First-principles data

At the PET-MAD-S 1.6 (machine-learned potential) level, Cd2MgZnS2Se2 (space group Fmm2) shows an atomic volume of 24.8 Å^3/atom.
At the PBEsol level, LaInOTe (space group R3m, No. 160) shows a harmonic average of the effective mass of holes over crystal directions of 0.393 mₑ.
According to PBEsol, AuSn (space group P6₃/mmc, No. 194) (at the lattice parameters of PtSn) has a mean NN distance of 2.731 Å and a mean bond length between the Au site and its 8 nearest neighbours of 2.737 Å.
At the MACE-MPA-0 (machine-learned potential) level, CsCl-type GaRu shows a Voigt–Reuss–Hill shear modulus of 87.03 GPa, a Young's modulus (Voigt–Reuss–Hill average) of 226.4 GPa, an elastic tensor component C11 of 308.5 GPa, an elastic tensor component C12 of 129.6 GPa, an elastic tensor component C44 of 85.44 GPa and a polycrystalline Poisson's ratio ν (Hill average) of 0.301.
At the LDA level, YAl₂ (space group Fd3̄m, No. 227) shows a formation enthalpy of -0.59 eV atom⁻¹. Measurements on it find a formation enthalpy of -160.4 kJ/mol (Calvet calorimetry).
According to PET-OMAD-S (machine-learned potential), Mg₃Hg (space group Pm3̄m, No. 221) has a longitudinal wave velocity of the polycrystalline aggregate of 3.646 km/s, a polycrystalline transverse sound velocity of 1.675 km/s and a θD from the mean sound velocity of 204.5 K.
According to r²SCAN+rVV10, CuAl2-type In2Cu (space group I4/mcm) (remark: doubtful: it includes the strain energy of another functional's geometry) has a formation enthalpy of -0.03 eV atom⁻¹.
At the PBE level, Na₄Fe₃ZnAs₄ (space group Pmm2, No. 25) ([100] axis strained uniaxially by -0.5%) shows an atomic volume of 19.0 Å^3/atom.
According to r2SCAN, Ag₂PdSn (space group Pm, No. 6) (-1.5% biaxial (100) strain at constant perpendicular cell length) has an electronic DOS in a window of about ±0.2 eV centered on the Fermi energy of 0.334 states/eV per atom, an E_strain of 6.614 meV per atom and a half-trace of the in-plane stress tensor (compression negative) of -4.186 GPa.
At the PET-OMAD-S (machine-learned potential) level, 8H-ZnS ([0001] axis strained uniaxially by +1.5%) shows an E_strain of 1.601 meV per atom and a σ_uniaxial (tensile > 0) of 1.793 GPa.
According to PET-OMat-S (machine-learned potential), BiFeO₃ (space group R3c, No. 161) (biaxial ε∥ = -1%, (0001) plane) (remark: not the ground state) has an E_strain of 2.368 meV per atom and a half-trace of the in-plane stress tensor (compression negative) of -2.961 GPa.
At the r2SCAN level, LaLuAl₂O₆ (space group P3̄m1, No. 164) shows a formation enthalpy of -3.39 eV atom⁻¹.